First-principles data

GGA-PBEsol gives a thin film exposing the (110) face of GaN (approximately 8 Å thick) an E_vac − E_CBM of 4.12 eV.
PET-OMat-S+D3(BJ) (machine-learned potential) gives BiI₂S₂Sb in Pmc2₁, no. 26 a volume per atom of 29.4 Å³/atom.
SevenNet-0 (machine-learned potential) gives CuGaS₂ in P3m1, no. 156 a lowest zone-center optical phonon frequency (negative if imaginary) of 65.17 cm-1.
rev-vdW-DF2 gives a two-dimensional structure of S₆ScTa in Pm, no. 6 (1L) an enthalpy of formation of -1.09 eV per atom.
PET-OMAD-S (machine-learned potential) predicts that the (112̄0) Al₂Ga₂InSb₅ surface in R3m, no. 160 (8.8 Å thick) has a surface energy per unit area of 0.51 J/m².
GGA-PBE gives O₆Pb₂TiZr in I4/m, no. 87 a hole conductivity effective mass (directional harmonic mean) of 0.710 m₀ and a maximum phonon frequency at Γ (simulation cell) of 760.6 cm-1.
GGA-PBE gives the (010) MgO₃Sn₂ surface in P2₁/m, no. 11 (8.0 Å thick) an E_vac − E_CBM of 3.17 eV.
r²SCAN gives HfNZr in Cmmm, no. 65 a length of lattice vector a of 7.530 Å, a b lattice parameter of 7.666 Å and a length of lattice vector c of 3.275 Å.
GGA-PBEsol gives AlGaIn₂N₄ in Cm, no. 8 a density ρ of 6.066 g/cm³, a ⟨dNN⟩ of 1.968 Å, a length of lattice vector a of 10.83 Å, a b lattice parameter of 6.676 Å, a length of lattice vector c of 7.904 Å and a lattice angle β of the conventional cell of 132.9 deg.
PET-OMat-S (machine-learned potential) gives L10 FeNi in P4/mmm, no. 123 (remark: doubtful: the cell and its end members may not have kept one structure) an enthalpy of mixing ΔH_mix with respect to pure Fm3̄m nickel and Fm3̄m iron of -111.3 meV/atom.
GGA-PBE predicts that InSn in P6₃/mmc, no. 194 has a volume per atom of 30.0 Å³/atom.
GGA-PBEsol gives As substituting for S (4-fold site) in Ag5PS4Cl2 in Amm2 (1 in 12) (remark: doubtful) a M_tot per cell of 0.468 Bohr magnetons and a largest atomic spin magnetic moment of 0.064 Bohr magnetons.
BLYP gives Al₃CoNi₄Si₂ in Amm2, no. 38 (remark: doubtful: it includes the strain energy of another functional's geometry) an enthalpy of formation of -0.39 eV per atom.
GGA-PBE gives the (010) surface of GeSiO4 in P21/c (8.7 Å film) a VBM depth below vacuum of 8.38 eV.
RPBE gives the (112̄0) HgSe₂Zn surface in P3m1, no. 156 (6.2 Å thick) a VBM depth below vacuum of 5.59 eV.
PET-OMat-S (machine-learned potential) predicts that Al₈CoPtRh₄Ru₂ in I4mm, no. 107 has a volume per atom of 13.4 Å³/atom.
HSE06@PBE gives the (100) surface of BSbO4 in I-4 (4.8 Å film) a calculated E_gap of 5.38 eV.
HSE predicts that the (110) Cs₂F₆NaSc surface in Fm3̄m, no. 225 (12.1 Å thick) has a calculated E_gap of 7.79 eV.
MACE-MPA-0 (machine-learned potential) gives Ti12AlIn3N4 in Im-3m a transverse acoustic velocity vT in polycrystalline form of 3.706 km s⁻¹ and a Debye temperature from elastic constants of 499.9 K.
r²SCAN predicts that a neutral In vacancy in CuPt-ordered InGaAs2 in R3m (28-atom cell, from the pure elements) has a formation enthalpy of 3.45 eV.
MACE-MPA-0+D3(BJ) (machine-learned potential) predicts that OSSn in P2₁3, no. 198 has a volume per atom of 15.5 Å³/atom.
r²SCAN gives a substitutional Cd impurity in fcc La (1 of 27 replaced) a length of lattice vector a of 5.243 Å, an average of the 12 shortest interatomic distances from the doping site of 3.635 Å and an atomic volume change ΔΩ/Ω0 of -1.781 %.
HSE06@PBE predicts that a sheet of Sn2SSe in Amm2 (4 layers) has a calculated E_gap of 0.88 eV.
GGA-PBE predicts that the (112̄0) LaNaOSe surface in R3m, no. 160 (4.0 Å thick) has a VBM depth below vacuum of 4.83 eV.
DFT-LDA gives the (11-20) surface of InGaSbAs in R3m (6.5 Å film) (remark: doubtful: it includes the strain energy of another functional's geometry) a surface energy per unit area of 0.67 J/m².
DFT-LDA predicts that Li4NH in I41/a has a volume per atom of 9.0 Å³/atom. In experiments on it, the volume is 9.79 Å³/atom (293 K, diffraction).
PBE0 predicts that AsNaZn in P4/nmm, no. 129 has a calculated largest energy gap near the Fermi level of 1.912 eV and a calculated energy gap between occupied and unoccupied states of 1.912 eV.
GGA-PBEsol predicts that Y replacing Nb in C₄NbSi₃ in P3m1, no. 156 (1 of 4 replaced) has a length of lattice vector a of 3.163 Å, a length of lattice vector c of 10.64 Å, an average of the 4 shortest interatomic distances from the doping site of 2.236 Å and an atomic volume change ΔΩ/Ω0 of 2.025 %.
GGA-PBEsol gives the neutral In vacancy in InN₄Sc₂Y in I4̄m2, no. 119 (supercell of 32 atoms) a calculated largest energy gap near the Fermi level of 0.554 eV and a calculated energy gap between occupied and unoccupied states of 0.000 eV.
PW91 gives Mo₂W in Fmmm, no. 69 a calculated E_gap of 0.00 eV.
GGA-PBEsol predicts that MnNi2Al in Fm-3m has a magnetic moment of 1.02 μB per atom.
PBE+D3(BJ) gives AsBiI₂S₂ in Pmc2₁, no. 26 a hole conductivity effective mass (directional harmonic mean) of 0.647 m₀.